Computed values

Within PBEsol, orthorhombic Sn3Si in Imm2 is found to have a volume per atom of 30.7 Å³ per atom.
tetragonal In2AlAs3 in I-4m2 was studied in r2SCAN, where its volume per atom equals 26.5 Å³ per atom.
Within PET-OMat-S (machine-learned potential), Au3In in Pmmn is found to have a volume per atom of 18.9 Å³ per atom. Experimentally, it has a volume of 17.98 Å³/atom (diffraction).
Within PET-OMAD-S (machine-learned potential), WVO4 in Cmmm is found to have a volume per atom of 10.3 Å³ per atom.
cubic Al3Co in Pm-3m was studied in MEAM (force field), where its volume per atom equals 13.8 Å³ per atom.
Within PBE+D3(BJ), monoclinic Pt4SSe7 in Pm is found to have a volume per atom of 19.5 Å³ per atom.
monoclinic MoSeTe in Cm was studied in PBE+D3(BJ), where its volume per atom equals 22.0 Å³ per atom.
Within SevenNet-0 (machine-learned potential), orthorhombic TiNiSi in Pnma is found to have a volume per atom of 13.2 Å³ per atom. Experimentally, TiNiSi (Pnma) has a volume of 13.19 Å³/atom (diffraction).
Within PET-OMat-S+D3(BJ) (machine-learned potential), NaCuCl2 in P3m1 is found to have a volume per atom of 22.8 Å³ per atom.
rhombohedral HfZrCN in R3m was studied in SevenNet-l3i5 (machine-learned potential), where its volume per atom equals 12.4 Å³ per atom.
B20 RhSi in P213 was studied in CHGNet 0.3.0+D3(BJ) (machine-learned potential), where its volume per atom equals 12.8 Å³ per atom. Measurements on RhSi (P21/c) find a volume of 13.04 Å³/atom (diffraction).
Within PET-OMat-S+D3(BJ) (machine-learned potential), SnSi2Ge3 in Imm2 is found to have a volume per atom of 23.5 Å³ per atom.